Simulation summary

compound; symmetry; system; experiment; method; remark; result
hexagonal perovskite rubidium nickel chloride; -; +2% strain along [0001], no Poisson relaxation; -; DFT (PBEsol); -; net magnetic moment μ 0.40 μ_B/atom
orthorhombic AuBiF4; Cmmm, #65; -; -; PBE+D3(BJ); -; "a-axis length 7.514 Å; lattice constant b 8.247 Å; c-axis lattice parameter 3.763 Å; density ρ 6.864 g/cc; average distance from each atom to its closest neighbor 2.301 Å"
Cu (copper); -; -; -; DFT (PBEsol); -; "DOS near E_F (about ±0.2 eV) 0.285 states/eV per atom; mean Fermi speed 11.33 10⁵ m/s; total energy with respect to the body-centered cubic phase -37.83 meV atom⁻¹"
orthorhombic Ta2O5 (tantala); Cmmm, #65; -; Ta2O5 (phase not stated): band gap = 4.0 eV; DFT (PBEsol); -; calculated E_gap 2.10 eV
rhombohedral ZrTaN2; R-3m, #166; at a pressure of 6 GPa; -; DFT (PBEsol); -; volume 10.9 Å3/atom
SnPbSeTe; Pmn21; -; -; DFT (PBE); doubtful: the k-points may have missed a band edge, or a crossing of bands; CBM effective mass 0.17 m₀
orthorhombic TiTaNbN3; Pmm2, #25; ε_[001] = +1%, uniaxial; -; PET-MAD-S 1.6 (machine-learned potential); -; "energy difference ΔE with respect to the unstrained lattice 1.620 meV atom⁻¹; uniaxial stress (tension positive) 4.978 GPa"
α-germanium(IV) nitride; -; ε_[0001] = -1%, uniaxial; -; DFT (PBE); -; mean transverse strain ε_trans 0.236 %
ThAu; Cmcm; -; -; AM05; -; volume 25.0 Å3/atom
L12 VPd3; -; -; -; rSCAN; not the ground state; calculated E_gap 0.00 eV
trigonal Al3NPAs; P3m1, #156; (0001) plane strained biaxially by -2.4%, remaining dimensions unchanged; -; CHGNet 0.3.0+D3(BJ) (machine-learned potential); doubtful: it relaxed to a cell whose proportions differ from the given one's by over 8%; "energy difference ΔE with respect to the unstrained lattice 8.165 meV atom⁻¹; average in-plane stress (tensile positive) -3.718 GPa"
monoclinic ordered Sn0.25Si0.75; C2/m, #12; -; -; DFT (PBEsol); -; volume 23.1 Å3/atom
orthorhombic WCrSiN; Pmm2, #25; -; -; LDA (VWN); -; "DOS near E_F (about ±0.2 eV) 0.587 states/eV per atom; mean Fermi speed 2.536 10⁵ m/s; highest spin magnetic moment among all atomic sites 0.000 μB"
AgCuO; Cmme; -; -; hybrid DFT (HSE06); doubtful: the step to a band edge, which was taken from another method's bands, may not hold here; calculated lowest direct bandgap 1.606 eV
rhombohedral ordered Hf0.5Ti0.5B; R-3m, #166; -; -; DFT (PBE); -; "DOS near E_F (about ±0.2 eV) 0.544 states/eV per atom; mean Fermi speed 5.086 10⁵ m/s; directionally averaged bare plasma frequency 5.953 eV; intraband plasma frequency ω_p (E ∥ ab) 5.961 eV; Drude ħω_p (c-axis component) 5.938 eV; ρ_0λ averaged over transport directions 8.237 10⁻¹⁶ Ω m²"
monoclinic CaZrO3 (calcium zirconium oxide); Cm, #8; biaxially strained by -1.6% in the (010) plane; -; DFT (r2SCAN); -; "energy difference ΔE with respect to the unstrained lattice 4.296 meV atom⁻¹; average in-plane stress (tensile positive) -3.449 GPa"
tetragonal CoPd2Ni; P4/mmm, #123; biaxially strained by -1.5% in the (110) plane; -; DFT (PBE); -; net magnetic moment μ 0.83 μ_B/atom
WZ indium(III) arsenide; -; -; InAs (wurtzite, P63mc): band gap = 0.44 eV (nanostructure, 300 K, polarized photocurrent spectroscopy); HSEsol; -; calculated lowest direct bandgap 0.398 eV
rhombohedral Nb4MoCN4; R3m, #160; -; -; hybrid DFT (HSE06); -; calculated E_gap 0.00 eV
Ir2ZnB2; I4/mmm; -2.4% biaxial strain in the (001) plane; -; DFT (PBE); without LO-TO splitting; maximum zone-center phonon frequency (no LO-TO splitting) 731 cm^-1
trigonal GaBP2; P-3m1, #164; -; -; r²SCAN+rVV10; -; DOS near E_F (about ±0.2 eV) 0.280 states/eV per atom
Mg2CdZnO4; P3m1; -; -; PBE0@PBE; -; calculated E_gap 3.15 eV
trigonal ordered In0.5Al0.5Sb; P3m1, #156; -; -; DFT (LDA); -; hole effective mass (harmonic mean over directions) 0.068 m₀
hexagonal NbSbBr; P-6m2, #187; biaxially strained by -1% in the (0001) plane; -; rev-vdW-DF2; -; "a-axis length 3.268 Å; c-axis lattice parameter 15.06 Å; density ρ 7.021 g/cc; average distance from each atom to its closest neighbor 2.793 Å; distance from bromine to the closest atom in its first coordination shell 2.677 Å; longest Br bond length in the first coordination shell 2.677 Å"
trigonal ordered AlSe0.75S0.25; P3m1, #156; -; -; PBE+D3(BJ); doubtful; volume 23.7 Å3/atom
monoclinic CoNi2Pt; P2/m, #10; constrained to the CoNi2Cu lattice; -; DFT (LDA); -; "DOS near E_F (about ±0.2 eV) 1.328 states/eV per atom; mean Fermi speed 2.764 10⁵ m/s; spin polarization near the Fermi level -55.62 %; highest spin magnetic moment among all atomic sites 1.429 μB"
Bi2AsSb3Se4Te5; -; sheet, +2.4% uniaxial strain along a shortest lattice vector, other dimensions held; -; DFT (LDA); -; calculated E_gap 0.40 eV
PbFCl-type lanthanum oxyiodide; -; -; volume = 26.12 Å³/atom (diffraction); DFT (r2SCAN); -; volume 27.6 Å3/atom
rhombohedral InTe (indium monotelluride); R3m, #160; -; InTe (tetragonal TlSe-type, I4/mcm): band gap = 0.4 eV (77 K, scanning tunnelling spectroscopy); HSEsol; -; calculated lowest direct bandgap 0.751 eV
delta′-Ti2N; I41/amd; -; -; LDA (VWN); -; DOS at the Fermi level 0.407 states/eV per atom
monoclinic Hf3CN2; P21/m, #11; -; -; DFT (r2SCAN); -; "a-axis length 5.584 Å; lattice constant b 3.221 Å; c-axis lattice parameter 7.881 Å; density ρ 13.48 g/cc; average distance from each atom to its closest neighbor 2.253 Å; cell angle beta (conventional cell) 90.03 degrees"
monoclinic Te (tellurium); C2/m, #12; -; Te (P3221): volume = 33.77 Å³/atom (diffraction); PBE+D3(BJ); -; volume 31.4 Å3/atom